compound & symmetry & system & theory & remark & result & experiment \\
\hline
AlAuMg & F$\bar{4}$3m & - & PBE & - & mean atomic volume 20.2 Å3/atom & - \\
Li2PdAl & F-43m & - & PBEsol & - & mean atomic volume 13.9 Å3/atom & volume = 13.72 Å³/atom (diffraction) \\
HfMo2N3 & C2/m & +0.8% uniaxial strain along [010] & PBEsol & - & density of states within about 0.4 eV of the Fermi energy 0.358 states/eV per atom & - \\
BaMnFeO4 & Cmc21 & - & r2SCAN & - & net magnetization 0.00 Bohr magnetons per atom & - \\
ordered Mg$_{0.5}$Zn$_{0.5}$SiN$_{2}$ & Pc & +1% (001) biaxial strain & PBE & - & maximum distance from Zn to its first-shell neighbors 2.107 Å; lattice strain perpendicular to the (001) planes -0.707 % & - \\
C$_{3}$SiTaTi$_{7}$ & Cm & - & RPBE & doubtful: it includes the strain energy of another functional's geometry & ΔH$_{f}$ -0.43 eV atom⁻¹ & - \\
Bi$_{3}$N$_{8}$V$_{3}$ & Pm & - & PBEsol & - & calculated E$_{g}$ (direct) 0.740 eV & - \\
Bi$_{2}$GeTe$_{4}$ & I$\bar{4}$m2 & - & PBEsol & - & mean atomic volume 33.6 Å3/atom & Bi2GeTe4 (R-3m): volume = 29.61 Å³/atom (diffraction) \\
ordered ZrS$_{0.5}$Se$_{1.5}$ & P3m1 & - & GW (G0W0 from PBE) & - & calculated band gap 0.71 eV & - \\
MgCuZn2 & Fm-3m & - & PBEsol & - & density of states within about 0.2 eV of the Fermi energy 0.232 states/eV per atom; avg. Fermi velocity v$_{F}$ 12.37 10⁵ m/s & - \\
CsCl-type PdLi & Pm-3m & +1% biaxial strain in the (001) plane & PBEsol & - & density of states within about 0.2 eV of the Fermi energy 0.348 states/eV per atom; avg. Fermi velocity v$_{F}$ 7.427 10⁵ m/s; E$_{strained}$ − E$_{unstrained}$ 0.582 meV atom⁻¹; half-trace of the in-plane stress tensor (compression negative) 0.818 GPa & - \\
ordered PbSe$_{0.5}$Te$_{0.5}$ & R$\bar{3}$m & +1% (0001) biaxial strain & LDA & - & E$_{strained}$ − E$_{unstrained}$ 1.410 meV atom⁻¹; half-trace of the in-plane stress tensor (compression negative) 0.759 GPa & - \\
PtS$_{4}$Zr & C2/m & uniaxial [001] strain of +1.6%, laterally clamped & PET-OMAD-S+D3(BJ) (machine-learned potential) & - & lowest zone-center optical phonon frequency (negative if imaginary) -98.62 cm⁻¹ & - \\
Nd2SbO2 & I4/mmm & +1% biaxial strain in the (110) plane & PET-OMat-S (machine-learned potential) & - & E$_{strained}$ − E$_{unstrained}$ 1.891 meV atom⁻¹; half-trace of the in-plane stress tensor (compression negative) 1.343 GPa & - \\
CuF$_{4}$Tl & R$\bar{3}$m & - & vdW-DF-cx & - & ΔH$_{f}$ -1.61 eV atom⁻¹ & - \\
AlBN2 & R3m & - & PET-OMat-S (machine-learned potential) & - & mean atomic volume 8.3 Å3/atom & - \\
CaCuP & P6$_{3}$/mmc & - & PW91 & doubtful: the average over energy may be far from the value at the Fermi level itself, and can even change the other way & density of states within about 0.2 eV of the Fermi energy 0.088 states/eV per atom & - \\
ordered Ga$_{0.75}$Al$_{0.25}$N & P3m1 & - & CHGNet 0.3.0 (machine-learned potential) & - & mean atomic volume 11.4 Å3/atom & - \\
Al5GaP6 & P31m & +0.8% biaxial strain in the (0001) plane & PET-MAD-S 1.6 (machine-learned potential) & - & mean atomic volume 20.8 Å3/atom & - \\
ScAlIn2N4 & P2/m & +2% biaxial strain in the (001) plane & HSE06 & - & calculated band gap 1.65 eV & - \\
wurtzite InSb & P6$_{3}$mc & +1% (10$\bar{1}$0) biaxial strain & PBE & - & mean atomic volume 37.0 Å3/atom & unstrained InSb (F-43m): volume = 33.85 Å³/atom (diffraction) \\
BiGa$_{2}$N$_{3}$ & P3m1 & - & PET-OMat-S (machine-learned potential) & - & mean atomic volume 14.6 Å3/atom & - \\
C$_{2}$HfTa & P$\bar{6}$ & at the lattice parameters of TaNbC$_{2}$ & PBEsol & - & density of states within about 0.4 eV of the Fermi energy 0.489 states/eV per atom & - \\
ordered Cd$_{0.5}$Zn$_{0.5}$S$_{0.5}$Se$_{0.5}$ & Pmm2 & - & PBE & - & mean atomic volume 24.8 Å3/atom & - \\